Calculated properties

At the DFT-PBEsol level, WGeSi in I4mm (biaxial ε∥ = -2%, (001) plane) shows a DOS within ~0.2 eV of EF of 0.186 states/eV per atom, a mean Fermi velocity ⟨vF⟩ of 5.099 10⁵ m/s, a strain-induced change in total energy of 18.70 meV/atom and a mean in-plane stress σ∥ (positive = tensile) of -10.41 GPa.
According to DFT-r2SCAN, Ge5C3 in P3m1 (external pressure of 8 GPa) has a DOS within ~0.2 eV of EF of 0.296 states/eV per atom.
At the revPBE level, LaMnAu2 in P4/mmm (-1% biaxial strain in the (001) plane) shows a DOS within ~0.2 eV of EF of 0.626 states/eV per atom, a mean Fermi velocity ⟨vF⟩ of 4.598 10⁵ m/s, a degree of spin polarisation around EF of -15.59 % and a maximum local spin moment of 3.915 μ_B.
According to DFT (LDA), TiTaN2 in P4/mmm has a DOS within ~0.2 eV of EF of 0.410 states/eV per atom and a mean Fermi velocity ⟨vF⟩ of 8.931 10⁵ m/s.
At the DFT-PBE level, Zn3Se2Te in P-3m1 shows a DOS within ~0.2 eV of EF of 0.264 states/eV per atom.
At the revPBE level, CoFeB2 in Pmn2_1 shows a DOS within ~0.2 eV of EF of 0.584 states/eV per atom, a degree of spin polarisation around EF of -65.24 % and a maximum local spin moment of 1.295 μ_B.
According to DFT-PBE, Ba3C in P63/mcm has a DOS within ~0.2 eV of EF of 0.938 states/eV per atom.
At the DFT (LDA) level, cupric selenide in F-43m shows a DOS within ~0.2 eV of EF of 0.776 states/eV per atom and a mean Fermi velocity ⟨vF⟩ of 5.492 10⁵ m/s.
At the DFT-PBEsol level, AuCuO2 in R-3m (external pressure of 2 GPa) (remark: doubtful: the run may have ended in a false, metastable or unconverged electronic or spin state) shows a DOS within ~0.2 eV of EF of 0.856 states/eV per atom, a mean Fermi velocity ⟨vF⟩ of 2.825 10⁵ m/s and a maximum local spin moment of 0.000 μ_B.
At the SCAN level, AuSn8Sb in C222 (-0.8% biaxial strain in the (001) plane) (remark: doubtful: the k-mesh, or the interpolation on it, may be too coarse) shows a DOS within ~0.2 eV of EF of 0.498 states/eV per atom.
According to vdW-DF-cx, cubic scandium(III) nitride has a DOS within ~0.2 eV of EF of 0.025 states/eV per atom.
At the optB86b-vdW level, nickel(IV) oxide in Cmcm shows a DOS within ~0.2 eV of EF of 0.590 states/eV per atom.
At the r²SCAN+rVV10 level, Zn2CaPSb in P3m1 shows a DOS within ~0.2 eV of EF of 0.021 states/eV per atom.
At the DFT-r2SCAN level, Na in P63/mmc shows a DOS within ~0.2 eV of EF of 0.456 states/eV per atom and a mean Fermi velocity ⟨vF⟩ of 10.92 10⁵ m/s.
According to DFT-PBE, Bi5Ga in P-62m (remark: doubtful) has a DOS within ~0.2 eV of EF of 0.609 states/eV per atom.
According to DFT-PBEsol, V4ZrN5 in Immm (uniaxial strain ∥ [100]: +2.4%, transverse dimensions constant) has a DOS within ~0.2 eV of EF of 0.720 states/eV per atom and a tension-positive uniaxial stress of 10.77 GPa.
According to DFT-PBE, Ti3HfN4 in Pm-3m has a DOS within ~0.2 eV of EF of 0.432 states/eV per atom.
At the DFT-PBE level, ZrHfMo2Si4 in Pmm2 shows a DOS within ~0.2 eV of EF of 0.566 states/eV per atom.
According to LAK, SiGe in R-3m (on the lattice of SiSn) (remark: doubtful) has a DOS within ~0.2 eV of EF of 0.009 states/eV per atom.
At the DFT (LDA) level, IrSrBaO4 in I4mm (biaxial ε∥ = +1.2%, (001) plane) shows a DOS within ~0.2 eV of EF of 0.549 states/eV per atom.
At the DFT-r2SCAN level, Ta2GeSi3 in Amm2 shows a DOS within ~0.2 eV of EF of 0.262 states/eV per atom.
At the RPBE level, Hf4CrN5 in I4/m (-3% biaxial strain in the (001) plane) shows a DOS within ~0.2 eV of EF of 0.353 states/eV per atom and a maximum local spin moment of 0.000 μ_B.
According to DFT-PBEsol, MnMgGe2N4 in Cm has a DOS within ~0.2 eV of EF of 0.145 states/eV per atom, a degree of spin polarisation around EF of 57.96 % and a maximum local spin moment of 4.097 μ_B.
According to RPBE, HgKCl3 in Pm-3m (external pressure of 1 GPa) has a DOS within ~0.2 eV of EF of 0.025 states/eV per atom.
At the DFT-PBE level, Ru2SrBaO6 in Amm2 (biaxial ε∥ = +1.5%, (100) plane) shows a DOS within ~0.2 eV of EF of 0.549 states/eV per atom, a degree of spin polarisation around EF of -4.64 %, a maximum local spin moment of 0.351 μ_B, a strain-induced change in total energy of 4.635 meV/atom and a mean in-plane stress σ∥ (positive = tensile) of 4.006 GPa.
According to DFT-r2SCAN, Al3Ni2Pt in Fmm2 (uniaxial strain ∥ [100]: -1.2%) has a DOS within ~0.2 eV of EF of 0.383 states/eV per atom, a strain-induced change in total energy of 1.462 meV/atom and a tension-positive uniaxial stress of -2.828 GPa.
According to DFT-r2SCAN, cobalt metal in Fm-3m has a DOS within ~0.2 eV of EF of 0.645 states/eV per atom, a mean Fermi velocity ⟨vF⟩ of 5.398 10⁵ m/s, a degree of spin polarisation around EF of -60.68 %, a shear modulus (VRH average) of 105.2 GPa, a Hill-averaged Young's modulus of 270.3 GPa and an elastic modulus C11 of 282.6 GPa. In the lab, it shows a Young's modulus of 199.7 GPa (β (fcc), 298 K) and a C11 of 225 GPa (298 K). In the lab, Co (P63/mmc) shows a shear modulus of 80 GPa (298 K).
At the DFT (LDA) level, cubic Sn3Y (uniaxial strain ∥ [111]: -3.6%) (remark: doubtful) shows a DOS within ~0.2 eV of EF of 0.486 states/eV per atom.
At the DFT-PBEsol level, MoWO6 in P4/mmm (remark: doubtful) shows a DOS within ~0.2 eV of EF of 0.101 states/eV per atom.
According to DFT-PBEsol, a sheet of VSe2 (+1.5% uniaxial strain along a shortest lattice vector) has a DOS within ~0.2 eV of EF of 0.519 states/eV per atom, a degree of spin polarisation around EF of -9.07 %, a maximum local spin moment of 0.695 μ_B, a strain-induced change in total energy of 1.271 meV/atom and a σ2D (uniaxial, tensile positive) of 1.078 N/m.
According to r²SCAN+SOC, W3Ta in Ama2 has a DOS within ~0.2 eV of EF of 0.615 states/eV per atom.
At the TPSS level, TiHf2CN2 in P-3m1 (with the lattice vectors of Hf2ZrCN2) shows a DOS within ~0.2 eV of EF of 0.368 states/eV per atom.